Simulation summary

r²SCAN predicts that orthorhombic Ni8GeSi2 (space group No. 71) has an unscreened Drude ħω_p of 3.50 eV, a lowest bare plasma energy over all polarisations of 2.83 eV, a lowest plasmon energy of 19.13 eV, a plasmonic FOM (−Re ε/Im ε) at 633 nm of 0.58, a solar absorptance of an opaque sample of 36 % and a visible light transmission (VLT) through a 10 nm film of 30 %.
r²SCAN gives tetragonal CuPtNi2 (space group No. 119) an unscreened Drude ħω_p of 5.62 eV, a lowest bare plasma energy over all polarisations of 5.27 eV, a plasmonic FOM (−Re ε/Im ε) at 633 nm of 0.61, a solar absorptance of an opaque sample of 29 %, a visible light transmission (VLT) through a 10 nm film of 21 % and a hyperbolic spectral bandwidth Δ(ħω) of 0.00 eV.
r²SCAN predicts that V3Co3Pt2 (space group Pmmm) has an unscreened Drude ħω_p of 4.01 eV, a lowest bare plasma energy over all polarisations of 3.59 eV, a lowest plasmon energy of 12.01 eV, a solar absorptance of an opaque sample of 37 %, a visible light transmission (VLT) through a 10 nm film of 12 % and a hyperbolic spectral bandwidth Δ(ħω) of 0.00 eV.
r²SCAN gives trigonal Al8Sc3Ca (space group No. 156) an unscreened Drude ħω_p of 3.90 eV, a lowest bare plasma energy over all polarisations of 3.74 eV, a lowest plasmon energy of 14.60 eV, a plasmonic FOM (−Re ε/Im ε) at 633 nm of 0.03, a solar absorptance of an opaque sample of 39 % and a visible light transmission (VLT) through a 10 nm film of 19 %.
r²SCAN gives tetragonal CuPd4Ca2Sb3 (space group No. 115) an unscreened Drude ħω_p of 4.13 eV, a lowest bare plasma energy over all polarisations of 3.18 eV, a lowest plasmon energy of 13.26 eV, a plasmonic FOM (−Re ε/Im ε) at 633 nm of 0.40, a solar absorptance of an opaque sample of 42 % and a visible light transmission (VLT) through a 10 nm film of 43 %.
r²SCAN gives tetragonal InNi6As (space group No. 123) an unscreened Drude ħω_p of 2.39 eV, a lowest plasmon energy of 17.07 eV, a plasmonic FOM (−Re ε/Im ε) at 633 nm of 0.70, a solar absorptance of an opaque sample of 35 %, a visible light transmission (VLT) through a 10 nm film of 26 % and a hyperbolic spectral bandwidth Δ(ħω) of 0.00 eV.
r²SCAN gives tetragonal In9ScY2 (space group No. 123) an unscreened Drude ħω_p of 5.86 eV, a lowest plasmon energy of 12.18 eV, a plasmonic FOM (−Re ε/Im ε) at 633 nm of 0.60, a solar absorptance of an opaque sample of 30 %, a visible light transmission (VLT) through a 10 nm film of 17 % and a hyperbolic spectral bandwidth Δ(ħω) of 0.00 eV.
In experiments on Pb (Fm-3m), the plasma energy is 7.36 eV (from a Drude fit to permittivity). r²SCAN predicts that fcc Pb has an unscreened Drude ħω_p of 9.43 eV, a lowest plasmon energy of 12.53 eV, an interband transition threshold of 0.69 eV, a plasmonic FOM (−Re ε/Im ε) at 633 nm of 0.41, a solar absorptance of an opaque sample of 23 % and a visible light transmission (VLT) through a 10 nm film of 14 %.
r²SCAN gives hexagonal Ga6La2Ca (space group No. 191) an unscreened Drude ħω_p of 3.13 eV, a lowest plasmon energy of 13.09 eV, a solar absorptance of an opaque sample of 50 %, a visible light transmission (VLT) through a 10 nm film of 33 %, a hyperbolic spectral bandwidth Δ(ħω) of 0.00 eV and an average interband contribution to Im(ε) in the 800–2500 nm range of 23.
r2SCAN+rVV10 gives monoclinic La4GeTe2Se (space group No. 10) an unscreened Drude ħω_p of 3.24 eV, a lowest bare plasma energy over all polarisations of 2.91 eV, a lowest plasmon energy of 1.22 eV, an above-plasmon transparency window width of 0.00 eV, a solar absorptance of an opaque sample of 64 % and a visible light transmission (VLT) through a 10 nm film of 55 %.
r²SCAN gives tetragonal FeMnCaP2 (space group No. 119) an unscreened Drude ħω_p of 1.70 eV, a lowest bare plasma energy over all polarisations of 1.59 eV, a lowest plasmon energy of 17.79 eV, a solar absorptance of an opaque sample of 56 %, a visible light transmission (VLT) through a 10 nm film of 32 % and a hyperbolic spectral bandwidth Δ(ħω) of 0.00 eV.
r²SCAN gives La2YNi2 (space group Cmmm) an unscreened Drude ħω_p of 3.14 eV, a lowest bare plasma energy over all polarisations of 2.29 eV, a lowest plasmon energy of 11.50 eV, a plasmonic FOM (−Re ε/Im ε) at 633 nm of 0.21, a solar absorptance of an opaque sample of 38 % and a visible light transmission (VLT) through a 10 nm film of 22 %.
r²SCAN predicts that tetragonal ordered ZnGa0.5Al4.5 (space group No. 123) has an unscreened Drude ħω_p of 11.05 eV, a lowest bare plasma energy over all polarisations of 10.80 eV, a lowest plasmon energy of 15.48 eV, a plasmonic FOM (−Re ε/Im ε) at 633 nm of 1.2, a solar absorptance of an opaque sample of 10 % and a visible light transmission (VLT) through a 10 nm film of 7 %.
r2SCAN+rVV10 predicts that monoclinic Bi2Ba (space group No. 12) has an unscreened Drude ħω_p of 3.37 eV, a lowest bare plasma energy over all polarisations of 1.47 eV, a lowest plasmon energy of 10.57 eV, a solar absorptance of an opaque sample of 50 %, a visible light transmission (VLT) through a 10 nm film of 34 % and a hyperbolic spectral bandwidth Δ(ħω) of 0.00 eV.
r²SCAN gives Rh2MoIn (space group P4/mmm) an unscreened Drude ħω_p of 5.65 eV, a lowest plasmon energy of 11.93 eV, a plasmonic FOM (−Re ε/Im ε) at 633 nm of 0.07, a solar absorptance of an opaque sample of 36 %, a visible light transmission (VLT) through a 10 nm film of 17 % and a hyperbolic spectral bandwidth Δ(ħω) of 0.00 eV.
r²SCAN predicts that BaMg2ZnGa (space group I4mm) has an unscreened Drude ħω_p of 4.28 eV, a lowest bare plasma energy over all polarisations of 3.74 eV, a lowest plasmon energy of 10.48 eV, a plasmonic FOM (−Re ε/Im ε) at 633 nm of 0.36, a solar absorptance of an opaque sample of 38 % and a visible light transmission (VLT) through a 10 nm film of 26 %.